* In2AlAs2Sb (Imm2): revPBE (remark: without LO-TO splitting) highest optical phonon frequency at Γ 318 cm⁻¹
* Bi3Sr2Na5 (I4/mmm): PET-OMat-S (machine-learned potential) (remark: without LO-TO splitting) highest optical phonon frequency at Γ 153 cm⁻¹
* scandium monoselenide (ScSe) (Fm-3m), in the ScS lattice: PET-MAD-S 1.6 (machine-learned potential) (remark: without LO-TO splitting) highest optical phonon frequency at Γ 319 cm⁻¹
* Li2ClBr (P3m1): GGA-PBEsol (remark: without LO-TO splitting) highest optical phonon frequency at Γ 373 cm⁻¹
* MoNb (Cmmm): GGA-PBE (remark: without LO-TO splitting) highest optical phonon frequency at Γ 240 cm⁻¹
* GaAlBa (P-6m2): PBEsol+D3(BJ) (remark: without LO-TO splitting) highest optical phonon frequency at Γ 287 cm⁻¹
* Zr3GeO8 (C2/m): rigid-ion Morse (force field) (remark: without LO-TO splitting) highest optical phonon frequency at Γ 955 cm⁻¹
* W3Ta5C8 (R-3m): MACE-MPA-0 (machine-learned potential) (remark: without LO-TO splitting) highest optical phonon frequency at Γ 608 cm⁻¹
* Pb2ZrSnO6 (Amm2): MACE-MPA-0 (machine-learned potential) (remark: without LO-TO splitting) highest optical phonon frequency at Γ 664 cm⁻¹
* Ni3Co3Fe2 (P4mm): EAM (force field) (remark: without LO-TO splitting) highest optical phonon frequency at Γ 311 cm⁻¹
* cadmium telluride (CdTe): AM05 (remark: without LO-TO splitting) highest optical phonon frequency at Γ 138 cm⁻¹; vs experimental value: highest zone-centre phonon 141 cm⁻¹ (Raman scattering)
* hafnium orthosilicate (HfSiO4) (Cmmm), in the TiSiO4 lattice: GGA-PBEsol (remark: without LO-TO splitting) highest optical phonon frequency at Γ 982 cm⁻¹; vs experimental value: unstrained HfSiO4 (I41/amd): highest zone-centre phonon 1022 cm⁻¹ (powder, Raman spectroscopy)